Computed values

At the TPSS level, B2NAs (space group R3m, rhombohedral) (with the lattice vectors of B2NP) shows a density of states within about 0.2 eV of the Fermi energy of 0.081 states/eV per atom.
At the DFT-LDA level, AgCo (space group Pm-3m, cubic) shows a DOS at the Fermi level of 1.079 states/eV per atom, a mean Fermi speed of 3.196 10⁵ m/s, a spin polarisation near the Fermi level of -74.22 % and a maximum atom-resolved spin moment of 1.779 Bohr magnetons.
According to HSE, LuSi2NbO8 (space group I-4m2) has a computed minimum vertical band gap of 4.343 eV.
At the rev-vdW-DF2 level, GaIn3Se2S2 (space group R3m, rhombohedral) (biaxially strained by +1.6% in the (0001) plane) shows an E(ε) − E(0) of 3.288 meV per atom and an average in-plane stress (σ_xx + σ_yy)/2 (tensile > 0) of 1.245 GPa.
At the GLLB-SC level, alpha-tin selenide (biaxially strained by -1.2% in the (100) plane) (remark: doubtful) shows an electron band mass of 0.21 mₑ.
At the HSE06@PBE level, Si2GeO6 (space group C222, orthorhombic) (biaxially strained by +2% in the (010) plane) shows a computed band gap of 6.52 eV.
At the Tersoff (force field) level, C (carbon) (space group Ia-3, cubic) shows a Hill shear modulus of 396.9 GPa, an E_VRH of 892.6 GPa, a total energy with respect to the R-3 structure of -478.4 meV per atom, a ν_VRH of 0.125, an empirically estimated Vickers hardness of 59.93 GPa and a polycrystalline longitudinal sound velocity of 15.87 km s⁻¹. Experiment gives C (Fd-3m) a shear modulus of 535.1 GPa (single crystal, 0 K). Experiment gives C (diamond, Fd-3m) a Young's modulus of 1200 GPa (natural diamond), a Poisson's ratio of 0.07 (CVD) and a longitudinal speed of sound of 18000 m/s, or 18 km/s (average value). Experiment gives C (phase not stated) a Vickers hardness of 8000 kgf/mm².
According to rev-vdW-DF2, AgMgAuSn (space group F-43m) has a density of states within about 0.2 eV of the Fermi energy of 0.326 states/eV per atom and a mean Fermi speed of 8.906 10⁵ m/s.
At the GGA-PBEsol level, rhombohedral Sb (space group R-3m) (-1% biaxial strain in the (0001) plane) (remark: without LO-TO splitting) shows a highest Γ-point phonon frequency of 135 cm-1. In the lab, unstrained Sb (A7 (Sb-I), R-3m) shows a highest zone-centre phonon of 149.8 cm⁻¹ (300 K, Raman spectroscopy).
At the GGA-PBE level, wurtzite silicon carbide shows a bulk modulus B of 215 GPa. When SiC (phase not stated) is measured, the bulk modulus is 227 GPa.
At the GGA-PBE level, CuP2 (copper diphosphide) (space group P21/c, monoclinic) (biaxially strained by +0.5% in the (010) plane) shows an E(ε) − E(0) of 0.235 meV per atom.
According to r2SCAN+D3(BJ), ordered In0.75Ga0.25Te (space group P3m1, trigonal) (biaxially strained by -3% in the (0001) plane) has a computed band gap of 0.98 eV.